Computed values

1. Au [Fm-3m], at 2 GPa: PBE V/N 17.7 Å^3/atom [expt.: Au (Fm-3m) at ambient pressure: volume = 16.96 Å³/atom (diffraction)]
2. Ti2NbN3 [C2/m], C2/m order with 44% unlike pairs: r²SCAN V/N 9.9 Å^3/atom
3. tetragonal BaPbSn2O6 [P4/mmm, tetragonal]: r²SCAN V/N 13.9 Å^3/atom
4. tetragonal KNbO3, -2.4% biaxial strain parallel to (001): PET-OMat-S (machine-learned potential) V/N 15.2 Å^3/atom [expt.: unstrained KNbO3 (P4mm): volume = 12.98 Å³/atom (diffraction)]
5. FeGa2Te4 [P-42m], at 1.5 GPa: PBEsol V/N 28.0 Å^3/atom
6. cubic perovskite PbTiO3: SCAN V/N 12.1 Å^3/atom [expt.: PbTiO3 (P4mm): volume = 12.66 Å³/atom (90 K, diffraction)]
7. YTaO4 [I-4m2]: r2SCAN+rVV10 V/N 14.7 Å^3/atom [expt.: YTaO4 (P2/c): volume = 12.22 Å³/atom (diffraction)]
8. orthorhombic ZnBi [Pbca, orthorhombic], +4.5% biaxial strain parallel to (001): PET-MAD-S 1.6 (machine-learned potential) V/N 28.2 Å^3/atom [expt.: unstrained ZnBi (P63mc): volume = 33.44 Å³/atom (diffraction)]
9. orthorhombic ordered W0.5Mo0.5 [Cmmm, orthorhombic], -1% biaxial strain parallel to (010): PBE V/N 15.8 Å^3/atom
10. tetragonal LaInN2 [P4/mmm, tetragonal]: PBEsol V/N 15.7 Å^3/atom
11. Al2PAs [P-4m2]: LDA V/N 21.2 Å^3/atom
12. MoSeTe [P-3m1], +0.5% biaxial strain in the (0001) plane: rev-vdW-DF2 V/N 23.2 Å^3/atom